crystal	symmetry	method	result	measured
Heusler Mn2VAl	Fm-3m	r2SCANh	lattice constant a 6.141 Å	a = 5.874 Å (L21, 298 K)
NiCO<sub>3</sub> (nickel carbonate)	R-3c	BEEF-vdW	lattice constant a 4.666 Å; lattice constant c 15.032 Å	a = 4.598, c = 14.723 Å (calcite type, 299 K, X-ray diffraction)
D024 Pd<sub>3</sub>Zr	P6<sub>3</sub>/mmc	revPBE+D3	lattice constant a 5.581 Å; lattice constant c 9.169 Å	a = 5.612, c = 9.235 Å (DO24)
V<sub>2</sub>NaO<sub>4</sub>	C2/c	AM05	lattice constant a 12.066 Å; lattice constant b 5.556 Å; lattice constant c 4.843 Å; cell angle β 105.15 degrees	-
Cs<sub>3</sub>Sb<sub>2</sub>I<sub>9</sub> (cesium antimony iodide)	P-3m1	r2SCAN+rVV10	lattice constant a 8.390 Å; lattice constant c 10.364 Å	a = 8.407, c = 10.399 Å (layered polymorph, 300 K, powder XRD)
gupeiite (triiron silicide)	-	rVV10	lattice constant a 5.616 Å	a = 5.651 Å (BiF3 type)
Cs<sub>3</sub>Sb<sub>2</sub>Br<sub>9</sub> (cesium antimony bromide)	P-3m1	MS2	lattice constant a 7.994 Å; lattice constant c 9.796 Å	a = 7.896, c = 9.699 Å (trigonal layered halide perovskite, synchrotron powder XRD)
Gd<sub>2</sub>O<sub>3</sub> (gadolinium oxide)	Ia-3	RPBE	lattice constant a 10.949 Å	a = 10.811 Å (293 K, diffraction)
CuCdSe<sub>2</sub>O<sub>6</sub>	P2<sub>1</sub>/c	optB88-vdW	lattice constant a 7.618 Å; lattice constant b 10.468 Å; lattice constant c 7.239 Å; cell angle β 93.78 degrees	-
defect chalcopyrite cadmium indium telluride	-	PBE+D3	lattice constant a 6.244 Å; lattice constant c 12.454 Å	a = 6.205, c = 12.401 Å (X-ray diffraction)
cementite-type Pd<sub>3</sub>Si	-	PBE+D3	lattice constant a 5.739 Å; lattice constant b 7.553 Å; lattice constant c 5.263 Å	a = 5.735, b = 7.555, c = 5.26 Å (diffraction, on the paper's own axes)
SrHI<sub>3</sub>O<sub>9</sub>	P2<sub>1</sub>/c	rev-vdW-DF2	lattice constant a 7.050 Å; lattice constant b 15.953 Å; lattice constant c 7.329 Å; cell angle β 93.35 degrees	-
Rh<sub>3</sub>Th	Pm-3m	MS2	lattice constant a 4.070 Å	a = 4.11 Å (AuCu3 type, polycrystal, 298 K, about 2% off stoichiometry, Rh-poor, X-ray powder diffraction)
CrP<sub>4</sub> (chromium tetraphosphide)	C2/c	PBE0	lattice constant a 5.174 Å; lattice constant b 10.883 Å; lattice constant c 5.992 Å; cell angle β 111.72 degrees	a = 5.191, b = 10.76, c = 5.771 Å (on the paper's own axes)
SrGa<sub>2</sub>S<sub>4</sub> (strontium thiogallate)	Fddd	vdW-DF3-opt2	lattice constant a 12.245 Å; lattice constant b 20.486 Å; lattice constant c 20.752 Å	a = 12.222, b = 20.501, c = 20.843 Å (orthorhombic layered, single crystal, 293 K, Fddd setting, single-crystal XRD, on the paper's own axes)
Bi<sub>2</sub>Mg<sub>2</sub>Ca	P-3m1	BEEF-vdW	lattice constant a 4.827 Å; lattice constant c 7.810 Å	a = 4.73, c = 7.68 Å (Al2CaSi2 type, X-ray diffraction)
InLa<sub>4</sub>SbS<sub>9</sub>	P4<sub>1</sub>2<sub>1</sub>2	r2SCAN+D4	lattice constant a 10.304 Å; lattice constant c 28.327 Å	a = 10.273, c = 28.312 Å (293 K, diffraction)
aragonite-type lead carbonate	-	RPBE	lattice constant a 6.644 Å; lattice constant b 5.322 Å; lattice constant c 8.656 Å	a = 6.147, b = 5.183, c = 8.499 Å (diffraction, on the paper's own axes)
N<sub>6</sub>H<sub>24</sub>Sb<sub>4</sub>S<sub>3</sub>O<sub>12</sub>F<sub>12</sub>	P3	r2SCAN0	lattice constant a 16.979 Å; lattice constant c 7.479 Å	a = 17.104, c = 7.543 Å (trigonal, single crystal, 298 K, X-ray diffraction)
A15 AuNb<sub>3</sub>	-	r2SCAN+D3	lattice constant a 5.190 Å	a = 5.203 Å (A15, arc-melted, annealed 1 week at 1400 C)
CaC<sub>2</sub> (calcium carbide)	I4/mmm	LDA	lattice constant a 3.758 Å; lattice constant c 6.277 Å	a = 3.886, c = 6.401 Å (powder, diffraction)
red bronze KMo3O9	C2/m	AM05	lattice constant a 15.499 Å; lattice constant b 7.661 Å; lattice constant c 6.403 Å; cell angle β 92.06 degrees	-
cochromite (cobalt chromite)	-	optB86b-vdW	lattice constant a 8.284 Å	a = 8.34 Å (H1_1 (spinel type), diffraction)
FePS<sub>3</sub> (iron phosphorus trisulfide)	C2/m	BEEF-vdW	lattice constant a 6.032 Å; lattice constant b 10.268 Å; lattice constant c 7.080 Å; cell angle β 105.29 degrees	a = 5.95 Å (on the paper's own axes)
α-KHF2	I4/mcm	r2SCANh	lattice constant a 5.605 Å; lattice constant c 6.720 Å	a = 5.67, c = 6.81 Å (tetragonal)
orthorhombic CuGeO3	Pmma	HSE	lattice constant a 9.036 Å; lattice constant b 2.946 Å; lattice constant c 4.944 Å	a = 8.47, b = 2.941, c = 4.81 Å (diffraction, on the paper's own axes)
antifluorite potassium oxide	-	HSE	lattice constant a 6.386 Å	a = 6.449 Å (antifluorite)
SnSr<sub>2</sub>Se<sub>5</sub>	P2<sub>1</sub>2<sub>1</sub>2	GGA-PBE	lattice constant a 12.239 Å; lattice constant b 16.797 Å; lattice constant c 8.741 Å	a = 12.057, b = 16.583, c = 8.639 Å (293 K, diffraction, on the paper's own axes)
GdB<sub>6</sub> (gadolinium hexaboride)	Pm-3m	r²SCAN	lattice constant a 4.104 Å	a = 4.114 Å (CaB6 type)
alpha-lithium nitride	-	revPBE	lattice constant a 3.678 Å; lattice constant c 3.904 Å	a = 3.648, c = 3.875 Å (293 K, powder X-ray diffraction)
CrOCl (chromium(III) oxychloride)	Pmmn	optB88-vdW	lattice constant a 3.182 Å; lattice constant b 3.869 Å; lattice constant c 7.731 Å	a = 3.179 Å (on the paper's own axes)
chalcopyrite CdGeAs2	I-42d	vdW-DF2	lattice constant a 6.249 Å; lattice constant c 11.859 Å	a = 5.943, c = 11.217 Å (chalcopyrite, 298 K)